Calculated properties

At the DFT-r2SCAN level, ZrMnGe2 in P4/nmm, #129 (remark: doubtful) shows a density of states within about 0.2 eV of the Fermi energy of 0.398 states/eV per atom and a spin polarisation near the Fermi level of -3.88 %.
According to DFT (LDA), a free-standing 2D crystal of CdAt2 in P-3m1, #164 (3 layers) has an electron affinity χ of 4.6 eV.
At the DFT-PBEsol level, the (11-20) surface of Ba2MgSn6 in P-3m1 (13.9 Å film) shows a density of states within about 0.2 eV of the Fermi energy of 0.455 states/eV per atom.
According to BEEF-vdW, the (110) surface of Pt4NiAg in P4/mmm (5.8 Å film) has a density of states within about 0.2 eV of the Fermi energy of 1.428 states/eV per atom, a spin polarisation near the Fermi level of -23.98 % and a largest local magnetic moment (spin contribution) of 0.702 Bohr magnetons.
At the DFT-PBEsol level, Cd3BPO7 in Cm, #8 shows a computed electronic band gap of 2.3 eV.
According to DFT-PBEsol, the point defect Cu_Pd in Sc4Ru3Pd in P4/mmm, #123 (1 in 4) has an energy of substitution of 1.2 eV.
At the DFT-PBEsol level, a TaMo5(10-10) slab in P-3m1, #164 (7.7 Å film) shows a surface energy σ of 3.4 J m-2.
According to DFT-r2SCAN, Hg4AgPd4 in I4/mmm, #139 (remark: doubtful: the cell and its end members may not have kept one structure) has a ΔH_mix relative to Hg4Ag5 (I4/mmm) and Hg4Pd5 (I4/mmm) of -18.62 meV atom⁻¹.
At the DFT-HSE06 level, the point defect C_P in CaRhP in P2_13, #198 (1 in 8) shows a density of states within about 0.4 eV of the Fermi energy of 0.272 states/eV per atom.
According to HSE12, NaLiBe2P2 in P-3m1 has a computed width of the largest electronic gap close to E_F of 2.494 eV and a computed HOMO-LUMO gap of 2.494 eV.
At the MS-PBEl level, an ordered Sn0.2Ge0.8Se0.4Te0.6(11-20) slab in R3m, #160 (4.1 Å film) shows an E_vac − E_VBM of 4.7 eV.
According to HISS, Ta5Ru3 in P4/mmm, #123 has a density of states within about 0.2 eV of the Fermi energy of 0.661 states/eV per atom.
At the DFT-PBEsol level, the point defect V_Sn^{×} (site 2 of 2) in ordered Sn0.125Si0.375Ge0.5 in Pm, #6 (32-atom cell, from the pure elements) (remark: doubtful) shows a formation energy of 1.7 eV.
According to r2SCAN+SOC, Y4Sn3 in I-43d, #220 has a density of states within about 0.4 eV of the Fermi energy of 0.483 states/eV per atom.
According to DFT-r2SCAN, Mo3Si4Ge2 in C2, #5 has a strong-absorption onset (α = 10 μm⁻¹) of 1.175 eV, a reflectance at 589 nm of 53.44 %, an index of refraction n for 589 nm light of 4.956, an optical constant k at λ = 589 nm of 2.665, an index of refraction n for 193 nm light of 2.403 and an optical constant k at λ = 193 nm of 3.652.
At the HSEsol+SOC level, a Ga2STe2(100) slab in Imm2, #44 (6.2 Å film) shows an electron affinity χ of 3.8 eV.
According to r2SCAN+SOC, the point defect V_Y^{×} (site 2 of 2) in Y8InSn5 in I-4, #82 (28-atom cell) has a density of states within about 0.4 eV of the Fermi energy of 0.581 states/eV per atom.
According to HSE06+D3, a sheet of TeO3 in C2/m (1 layer) has a computed electronic band gap of 4.6 eV. Measurements on bulk TeO3 (R-3c) find a band gap of 3.1 eV (reanalysis of a published diffuse reflectance spectrum).
At the MACE-MPA-0 (machine-learned potential) level, the point defect V_Co^{×} in MnCoAl2 in Fm-3m, #225 (32-atom cell, from the pure elements) shows a formation energy of 2.0 eV.
At the DFT-HSE06 level, In substituting for Al in a sheet of MgAl2Se4 (1 in 8) shows an electron affinity χ of 3.5 eV.
At the DFT (LDA) level, a CaCoSi(100) slab in P4/nmm, #129 (13.5 Å film) shows a density of states within about 0.2 eV of the Fermi energy of 0.769 states/eV per atom.
At the r2SCAN+SOC level, the (100) surface of Sr2Pd2Ag in P4/mbm (7.4 Å film) (remark: doubtful) shows a density of states within about 0.2 eV of the Fermi energy of 0.335 states/eV per atom.
According to DFT (LDA), SnAt2 in C2/m, #12 has a hole eff. mass (directional harmonic avg.) of 0.330 mₑ.
At the DFT-HSE06 level, ordered MoSe0.25Te1.75 in Cm, #8 shows a computed width of the largest electronic gap close to E_F of 1.124 eV and a computed HOMO-LUMO gap of 1.124 eV.
According to DFT-r2SCAN, the point defect Si_Ga in GaAl2BAs4 in Pmm2, #25 (1 in 4) has a cell length a of 3.835 Å, a length of lattice vector b of 7.756 Å, a unit cell dimension c of 5.474 Å, an avg. dopant–NN distance (4 neighbors) of 2.418 Å and a volume change per atom of -0.171 %.
According to DFT (LDA), Hf2MoSi2 in P4/mbm, #127 has a mean atomic volume of 16 A^3/atom.
According to DFT (LDA), the point defect P_Si (site 5 of 5) in Sn5Ge2Si5 in P3m1, #156 (1 in 15) has a density of states within about 0.4 eV of the Fermi energy of 0.131 states/eV per atom.
At the vdW-DF2 level, ordered Sn1.5GeSi0.5C in Pm, #6 (remark: doubtful: it includes the strain energy of another functional's geometry) shows a ΔH_mix relative to Ge5SiC2 (Pm) and Sn5SiC2 (Pm) of 39.91 meV atom⁻¹.
At the HSEsol level, a neutral Nb-on-Y antisite in YNbO4 in P2/c (24-atom cell) shows a computed width of the largest electronic gap close to E_F of 2.662 eV, a computed HOMO-LUMO gap of 1.356 eV, a net spin magnetic moment per cell of 2 Bohr magnetons and a largest local magnetic moment (spin contribution) of 0.615 Bohr magnetons. In experiments on undoped YNbO4 (C2/c), the band gap is 4.4 eV (transmittance).
According to DFT-PBEsol, Na2GaI3 in Immm, #71 has a computed width of the largest electronic gap close to E_F of 2.356 eV and a computed HOMO-LUMO gap of 2.356 eV.
At the AM05 level, the point defect Lu_V in bcc vanadium (1 in 32) (remark: doubtful: it includes the strain energy of another functional's geometry) shows an energy of substitution of 2.0 eV.
According to AM05, a neutral Zr vacancy in Zr2Cu2GeSiAs2 in P-4m2 (32-atom cell, from the pure elements) (remark: doubtful: it includes the strain energy of another functional's geometry) has a formation energy of 4.3 eV.